Computed values

compound; symmetry; system; theory; remark; result; experimental value
Ge3Si3N8; P-6; -1% biaxial strain in the (0001) plane; PET-OMAD-S (machine-learned potential); -; lowest optical phonon at the zone centre (negative if imaginary) 92.73 cm⁻¹; -
LiCrF3; P213; -; revPBE; -; volume 12.1 Å³ per atom; -
CuIn; P-3m1; -; r2SCAN meta-GGA; -; density of states within about 0.2 eV of the Fermi level 0.338 states/eV per atom; -
Heusler Cu2CoSn; -; at 4 GPa; DFT (PBEsol); -; magnetic moment 0.18 μB per atom; -
LiMgPtSn; F-43m; -; DFT (PBEsol); -; "lattice constant a 6.415 Å; density 8.679 g/cm³; mean distance to the nearest neighbour 2.778 Å"; a = 6.368 Å (powder X-ray diffraction)
orthorhombic GeTe; -; -; DFT-LDA; doubtful; energy relative to the rocksalt structure 0.22 meV/atom; -
wurtzite-derived ZnSiN2; -; -0.75% uniaxial strain along [100]; DFT (PBE); -; electron effective mass 0.37 electron masses; -
GaAlPAs; P3m1; -1% biaxial strain in the (0001) plane; PET-OMat-S (machine-learned potential); -; volume 21.9 Å³ per atom; -
W2SSe3; -; nanosheet; HSE06@PBE; doubtful; ionization energy 5.54 eV; -
TaIrCo2; P4/mmm; at 5 GPa; PET-MAD-S 1.6 (machine-learned potential); -; volume 12.6 Å³ per atom; -
rutile VO2; -; -1.2% uniaxial strain along [001]; SevenNet-0 (machine-learned potential); -; "energy relative to the unstrained cell 1.382 meV/atom; uniaxial stress, positive in tension -0.694 GPa"; -
KLaRu2O6; P4/mmm; +1.2% uniaxial strain along [001]; DFT (PBE); -; mean transverse strain -0.488 %; -
TaFeAs; Pnma; -; DFT (PBE); -; calculated gap between filled and empty bands at the mesh's k-points, which can be wider than the band gap (0 if under 0.1 eV) 0.00 eV; -
WMo3S4Se4; Pm; -3% biaxial strain in the (001) plane; GFN1-xTB (tight binding); doubtful: it relaxed to a cell whose proportions differ from the given one's by over 8%; electron effective mass 0.71 electron masses; -
Ge2SbBiTe5; P3m1; -; PET-OMAD-S (machine-learned potential); doubtful: it includes the strain energy of another functional's geometry; formation energy -0.14 eV per atom; -
BaNCTeCl; P21/m; -; mBJ; -; electron effective mass 1.93 electron masses; -
BaCo2AsPO8; R3; -2% biaxial strain in the (0001) plane; DFT (PBE); -; magnetic moment 0.46 μB per atom; -
SnGe2SiO8; Cmm2; +1% biaxial strain in the (001) plane; DFT (PBE); -; electron effective mass 0.23 electron masses; -
SnPtTe4; P2/m; -; DFT (PBEsol); -; density of states within about 0.2 eV of the Fermi level 0.379 states/eV per atom; -
ScAl3N4; P-43m; on the lattice of GaAl3N4; DFT (PBE); -; "mean distance to the nearest neighbour 1.906 Å; mean distance from the Sc site to its 4 nearest neighbours 2.026 Å"; -
ZnSe; P6_3mc; on the lattice of ZnS; LDA (VWN); -; calculated band gap 1.59 eV; unstrained ZnSe (wurtzite, P63mc): band gap 2.8 eV
Cu6InSn; P4/mmm; -; DFT (PBEsol); -; calculated band gap 0.00 eV; -
CaH12O6I2; P321; -; LAK; doubtful: it includes the strain energy of another functional's geometry; formation energy -1.24 eV per atom; -
HfGeO4; Cmmm; -0.8% biaxial strain in the (010) plane; HSE06@PBE; -; calculated band gap 3.56 eV; -